Simulation summary

1. orthorhombic SnCdPbTe3 in #44, (0 1 0) surface, 6.3 Å thick: PBEsol WF 4.2 eV
2. LaYNi4Sn2 in P-6m2, (11-20) surface, 6.5 Å film: HSE06 (remark: doubtful: it includes the strain energy of another functional's geometry) surface energy per unit area 1.4 J m-2
3. monoclinic Ag4K4Rb4AsP3 in #8: r2SCAN conduction-band effective mass 0.40 m0
4. monoclinic W5Ta in #12, (1 0 0) surface, 19.0 Å thick: r2SCAN average nearest-neighbor distance 2.706 Å, film thickness measured between the outermost atomic centers 17.37 Å, min. internuclear distance 2.577 Å
5. Hf3Zr2CN4 in I4mm: PET-OMat-S (machine-learned potential) shear modulus (VRH average) 147.8 GPa, E_Hill 368.0 GPa, elastic stiffness coefficient c11 427.5 GPa, elastic stiffness coefficient c12 182.1 GPa, elastic stiffness coefficient c13 109.2 GPa, elastic stiffness coefficient c33 504.1 GPa
6. CdP2 in Pna21, W substituting for Cd, 1 in 8: r2SCAN length of lattice vector a 9.846 Å, unit-cell parameter b 5.385 Å, c 5.159 Å, average distance from the dopant site to its 4 nearest neighbors 2.367 Å, per-atom volume change ΔV/V0 -2.557 %
7. orthorhombic Sc2YN3 in #63, (1 0 0) surface, 17.1 Å thick: HSE06 average nearest-neighbor distance 2.114 Å, film thickness measured between the outermost atomic centers 15.27 Å, min. internuclear distance 1.986 Å
8. full-Heusler AlFeCo2: v2-sregTM D(E) averaged from about 0.4 eV below to about 0.4 eV above EF 0.272 states/eV per atom, spin polarization near EF 50.71 %, largest on-site spin moment 2.748 μ_B [experiment: CoFe0.5Al0.5 (Pm-3m): ordered moment 2.68 μB (film, 10 nm, for Fe, 300 K, XMCD sum rules)]
9. cubic SnFe2Ta in #225, Sb_Sn, site fraction 1/8: r2SCAN+rVV10 (remark: not the ground state) D(E) averaged from about 0.4 eV below to about 0.4 eV above EF 0.867 states/eV per atom, spin polarization near EF -55.74 %, M_tot per cell 24.71 μ_B, largest on-site spin moment 2.027 μ_B
10. CaZnO2 in Pnma, (001) surface, 16.0 Å film: r2SCAN electron affinity χ 4.2 eV
11. orthorhombic Al8As7Sb in #25, Si_Al (site 6 of 6), site fraction 1/16: HSE06 calculated max. energy gap near EF 1.363 eV, calculated HOMO-LUMO energy gap ΔEHL 0.000 eV
12. cubic TlSc3B in #221: r2SCAN D(E) averaged from about 0.4 eV below to about 0.4 eV above EF 0.855 states/eV per atom
13. cubic Pt7Mg in #225, Fe_Pt (next to 12 Pt), Fe doping level: 3.57%: PBEsol+DMFT long-time d-shell moment in the paramagnet (maximum over sites) 2.698 μ_B, largest instantaneous d-shell magnetic moment 2.907 μ_B
14. tetragonal Sn3GaPt12 in #123, Va_Pt⁰ (site 5 of 5), 32-atom supercell: r2SCAN+SOC D(E) averaged from about 0.4 eV below to about 0.4 eV above EF 0.369 states/eV per atom
15. tetragonal tantalum phosphide in #109: PET-OMat-S (machine-learned potential) average volume per atom 16 Å³/atom
16. monoclinic gadolinium niobate in #15, (1 1 0) surface, 4.8 Å thick: HSE06 (remark: doubtful: it includes the strain energy of another functional's geometry) surface energy per unit area 1.0 J m-2